First-principles data

r2SCAN run on SnMgAsP (space group No. 9), (31-1)-oriented surface finished: surface energy = 0.80 J/m2
r2SCAN run on Ba3ZnO4 (space group R-3c) finished: formation energy = -2.50 eV atom⁻¹
HSE06 run on rutile tin(IV) oxide (space group No. 136) finished: theoretical smallest valence-to-conduction band separation at the same k-point = 2.56 eV [expt.: band gap 3.5 eV (n-type electrode)]
r2SCAN+rVV10 run on PbBi2TeSe3 (space group P21/m) finished: density = 7.29 g/cm^3, E_hull (compound itself excluded from the hull) = 85 meV/atom, E_coh = 3.07 eV atom⁻¹
HSE06 run on monoclinic germanium monoarsenide (space group No. 12) finished: theoretical smallest valence-to-conduction band separation at the same k-point = 1.02 eV, theoretical band gap with SOC = 1.01 eV [expt.: band gap 0.8 eV (monoclinic layered, single crystal, 77 K, scanning tunnelling spectroscopy)]
r2SCAN run on AlGa2InO6 (space group No. 15) finished: r2SCAN-calculated ε_inf = 3.65
r2SCAN+U run on Li2CoTi4O4(AsO4)4 (space group P1) (remark: the magnetic order is undecided) finished: maximum local moment m_max = 2.61 μ_B, saturation magnetization = 0.09 T, min(E_non-FM) − E_FM = 0.0 meV per magnetic atom
r2SCAN+rVV10 run on TaCrSe5 (space group No. 11) finished: atomic volume = 21.6 Å3/atom
r2SCAN run on Ca3SeO6 (space group No. 148) finished: atomic volume = 12.2 Å3/atom
r2SCAN run on FeSi-type RuSi (space group P213), (210) surface finished: surface energy = 2.46 J/m2
r2SCAN run on Cu2Sb-type manganese aluminum germanide (space group No. 129) finished: elongation of the equilibrium crystal shape = 1.092, flatness of the equilibrium crystal habit = 1, relative area of the most exposed facet family in the Wulff construction = 50 %, area-weighted mean surface energy from the Wulff construction = 1.26 J/m2, formation energy E_f of 5 nm NPs = -0.047 eV atom⁻¹, ECS sphericity = 0.94
r2SCAN+U run on strontium molybdenum trioxide (SrMoO3) (space group No. 12) finished: magnetic moment = 0.00 μB/atom
HSE06 with independent particles, at long wavelengths run on SrZn2As2 (space group P-3m1), wavelength: 589 finished: static refractive index (HSE06, independent-particle approximation) = 3.09, long-wavelength birefringence in the independent-particle approximation with HSE06 bands = 0.014
r2SCAN+rVV10 run on MgLi4Sb2 (space group No. 160) finished: magnetic moment = 0.00 μB/atom
r2SCAN+U run on Ti3Fe9O16 (space group No. 2) finished: formation energy = -2.10 eV atom⁻¹
r2SCAN run on Pb2CdTeO6 (space group C2/c) finished: shear elastic modulus = 38 GPa, elastic modulus = 102 GPa
r2SCAN+rVV10 run on CoLa6O12 (space group No. 148), (21-31)-oriented surface (remark: the crystal distorts in a learned potential) finished: CBM depth below vacuum (semi-local functional) = 5.22 eV, depth of the valence band maximum below the vacuum level in semilocal DFT = 5.43 eV
r2SCAN+rVV10 run on Al2Fe3Ge (space group No. 164), (10-12)-oriented surface, NSP calculation finished: work function Φ = 4.81 eV
r2SCAN run on cadmium diarsenide (CdAs2) (space group No. 98) finished: formation energy = -0.15 eV atom⁻¹ [expt.: formation enthalpy -23.4 kJ/mol, or -0.08084 eV/atom (emf of a molten-salt cell)]
r2SCAN run on Zn2PdBa3 (space group No. 62) finished: magnetic moment = 0.00 μB/atom
RPA on RPBE's orbitals, for r2SCAN's lowest face run on AuY2Ge (space group No. 38) finished: RPA surface energy = 1.11 J/m2
r2SCAN run on CuPdSr (space group No. 62), neutral missing Pd atom (v_Pd), Pd-rich limit finished: energy of formation = 1.23 eV
r2SCAN run on Ga3Au4Sb3 (space group No. 156) finished: formation energy = -0.07 eV atom⁻¹
r2SCAN run on TaCs10AsS8Cl4 (space group No. 44), (100)-oriented surface finished: surface energy = 0.23 J/m2